Calculated properties

Task: estimate the r²SCAN result for Ga2AlP2As [Imm2] ((010) in-plane biaxial strain of +1%).
Answer: lowest zone-centre optic mode frequency (negative when imaginary) 104.5 cm-1, lattice thermal conductivity (κ_xx + κ_yy + κ_zz)/3 at 300 K 39.73 W m⁻¹ K⁻¹ and orientation-averaged phonon thermal conductivity at 300 K for isotopically pure material 40.66 W m⁻¹ K⁻¹

Experiment gives Rb2SnCl6 (Fm-3m) a refractive index of 1.665 (powder, at 589 nm, grain immersion in white light).
Q: What does r²SCAN give for rubidium hexachlorostannate (Rb2SnCl6) [R-3]?
A: The lowest zone-centre optic mode frequency (negative when imaginary) is 28.68 cm-1, the average electronic part of the relative permittivity is 2.738 and the orientationally averaged refractive index in the long-wavelength limit is 1.655.

Q: What does GGA-PBEsol give for ordered Zn0.5Hg0.5S [Pmn2_1] ((001) in-plane biaxial strain of +0.75%)?
A: The lowest zone-centre optic mode frequency (negative when imaginary) is 17.08 cm-1.

Q: What does rigid-ion Morse (force field) give for calcium stannate (CaSnO3) [R3c]?
A: The lowest zone-centre optic mode frequency (negative when imaginary) is 114.8 cm-1.

Q: What does r²SCAN give for delafossite copper indium oxide (+0.75% uniaxial deformation along [11-20])?
A: The lowest zone-centre optic mode frequency (negative when imaginary) is 127.3 cm-1.

Task: estimate the r²SCAN result for TlRhF6 [R-3].
Answer: lowest zone-centre optic mode frequency (negative when imaginary) 129.1 cm-1, average electronic part of the relative permittivity 4.074 and orientationally averaged refractive index in the long-wavelength limit 2.018

Q: What does GGA-PBEsol give for InB3PSb3 [Pmm2]?
A: The lowest zone-centre optic mode frequency (negative when imaginary) is 25.50 cm-1.

Task: estimate the MACE-MPA-0 (machine-learned potential) result for Ba2Cu3O5 [Cmmm].
Answer: lowest zone-centre optic mode frequency (negative when imaginary) 55.20 cm-1

Q: What does HSE give for BaCaNb2O6 [Fm-3m] (at 7.5 GPa)?
A: The lowest zone-centre optic mode frequency (negative when imaginary) is -109.0 cm-1.

Task: estimate the HSE result for CaYCuGa [F-43m].
Answer: lowest zone-centre optic mode frequency (negative when imaginary) 71.62 cm-1

Q: What does PET-OMat-S (machine-learned potential) give for ordered MgMnSi0.75Ge0.25 [I4mm] (remark: not the ground state)?
A: The lowest zone-centre optic mode frequency (negative when imaginary) is 115.4 cm-1.

Task: estimate the GGA-PBEsol result for ordered KCd0.5Zn0.5F3 [Fm-3m].
Answer: lowest zone-centre optic mode frequency (negative when imaginary) -74.71 cm-1, average electronic part of the relative permittivity 2.409, orientationally averaged refractive index in the long-wavelength limit 1.552 and birefringence (n_e − n_o) 0.000

Task: estimate the r²SCAN result for AgGaSnS4 [I-4].
Answer: lowest zone-centre optic mode frequency (negative when imaginary) 55.01 cm-1, average electronic part of the relative permittivity 5.989 and orientationally averaged refractive index in the long-wavelength limit 2.447

Q: What does GGA-PBEsol give for NiAs-type niobium monosulfide [P6_3/mmc] (-1% uniaxial deformation along [1-100])?
A: The lowest zone-centre optic mode frequency (negative when imaginary) is 151.7 cm-1.

Q: What does GGA-PBEsol give for B2 CoGa (+6.75% shear deformation between [001] and [110])?
A: The lowest zone-centre optic mode frequency (negative when imaginary) is 202.5 cm-1.

Q: What does MACE-MPA-0 (machine-learned potential) give for Cs3TaS2Se2 [Fmm2] ((001) in-plane biaxial strain of -1%)?
A: The lowest zone-centre optic mode frequency (negative when imaginary) is 30.89 cm-1.

Q: What does PET-OMAD-S (machine-learned potential) give for Ta3Pd [Pm-3n]?
A: The lowest zone-centre optic mode frequency (negative when imaginary) is 94.78 cm-1.

Task: estimate the r²SCAN result for Ag2HgGeS2Te2 [C2].
Answer: lowest zone-centre optic mode frequency (negative when imaginary) 22.77 cm-1

Task: estimate the LDA result for SnCSi6 [P-42m].
Answer: lowest zone-centre optic mode frequency (negative when imaginary) 65.49 cm-1

Task: estimate the PET-MAD-S 1.6 (machine-learned potential) result for Hf2Pt2GeSn [R3m].
Answer: lowest zone-centre optic mode frequency (negative when imaginary) 64.91 cm-1

Q: What does r²SCAN give for NiCu2Sn2 [P-6m2]?
A: The lowest zone-centre optic mode frequency (negative when imaginary) is 87.06 cm-1.

Task: estimate the GGA-PBEsol result for VW [Fd-3m] ((111) in-plane biaxial strain of -0.75%).
Answer: lowest zone-centre optic mode frequency (negative when imaginary) 194.3 cm-1

Task: estimate the GGA-PBEsol result for RuPdNi2 [P4/mmm].
Answer: lowest zone-centre optic mode frequency (negative when imaginary) 155.2 cm-1

Q: What does SevenNet-l3i5 (machine-learned potential) give for LaHf2Zn [P4/mmm]?
A: The lowest zone-centre optic mode frequency (negative when imaginary) is 60.20 cm-1.